DFT results

We ran r²SCAN on YGdO2Se [P3m1] and found that its volume is 17.7 Å³ per atom.

When BeHfAs2 [P3m1] is calculated with r²SCAN+rVV10, the volume is 18.7 Å³ per atom.

We ran r²SCAN+rVV10 on MgSi2P2Cl2 [R-3m] and found that its volume is 21.4 Å³ per atom.

We ran r²SCAN+rVV10 on SnNa4P6O18 [P1] and found that its volume is 13.6 Å³ per atom.

When BONH2 [Pna2_1] is calculated with r²SCAN, the volume is 6.2 Å³ per atom.

When Sr2Rh3Ir2B4 [Fmmm] is calculated with r²SCAN, the volume is 14.4 Å³ per atom.

We ran r²SCAN on CuAgSiTe3 [Cc] and found that its volume is 28.0 Å³ per atom.

We ran r²SCAN+rVV10 on PdS [P4_2/mmc] and found that its volume is 18.6 Å³ per atom. When PdS (P42/m) is measured, the volume is 17.07 Å³/atom (diffraction).

We ran r²SCAN+rVV10 on ThSrAsP [R3m] and found that its volume is 28.4 Å³ per atom.

When Hf4Cr3Na2Si3O24 [P1] is calculated with r²SCAN, the volume is 15.5 Å³ per atom.

We ran r²SCAN on Sr4BeAl7O27B8F [R3] and found that its volume is 13.7 Å³ per atom.

When Sb2TeSe2 [R3m] is calculated with r²SCAN+rVV10, the volume is 29.1 Å³ per atom. As measured, it has a volume of 28.79 Å³/atom (diffraction).

We ran r²SCAN on CdCuTlSiS4 [P3_1] and found that its volume is 22.3 Å³ per atom.

When Ba3P2 [I-42d] is calculated with r²SCAN+rVV10, the volume is 35.0 Å³ per atom.

We ran r²SCAN on V4HfO12 [Pbcn] and found that its volume is 18.6 Å³ per atom.

When AgBr [P4/nmm] is calculated with r²SCAN+rVV10, the volume is 23.9 Å³ per atom. When AgBr (Fm-3m) is measured, the volume is 24.07 Å³/atom (diffraction).

We ran r²SCAN+U on MoWO4 [P-42_1m] and found that its volume is 11.8 Å³ per atom.

We ran r²SCAN+rVV10 on B3ON2F [Pnma] and found that its volume is 9.8 Å³ per atom.

We ran r²SCAN+U on VTaO4 [Pmm2] and found that its volume is 11.1 Å³ per atom.

When Nb2MoSe [P4/nmm] is calculated with r²SCAN, the volume is 18.5 Å³ per atom.

We ran r²SCAN+U on MoAl2O6 [P4_2/mnm] and found that its volume is 9.6 Å³ per atom.

When Hg3Ca3Sb4 [I-43d] is calculated with r²SCAN, the volume is 27.5 Å³ per atom.

We ran r²SCAN on AlZn2Cu7 [Cmmm] and found that its volume is 12.1 Å³ per atom.

We ran r²SCAN on CoNi2 [Cmcm] and found that its volume is 10.6 Å³ per atom.

When V3TaO8 [Immm] is calculated with r²SCAN+U, the volume is 10.4 Å³ per atom.

We ran r²SCAN on Fe3O5 [Cmcm] and found that its volume is 11.0 Å³ per atom.

When LiNaBrCl [R3m] is calculated with r²SCAN, the volume is 27.2 Å³ per atom.

When TcMo4SiB2 [I4/mcm] is calculated with r²SCAN, the volume is 12.4 Å³ per atom.

We ran r²SCAN+rVV10 on Bi2SrO6 [P-31m] and found that its volume is 15.8 Å³ per atom. Measurements on Bi2SrO6 (P-31m) find a volume of 15.77 Å³/atom (diffraction).

When C14 Os2Nd is calculated with r²SCAN, the volume is 18.7 Å³ per atom.

When AgAlGe2P4 [I-42m] is calculated with HSE06+D3, the volume is 19.9 Å³ per atom.

When HfTa8Pt8AuGa9 [P31m] is calculated with r²SCAN, the volume is 18.4 Å³ per atom.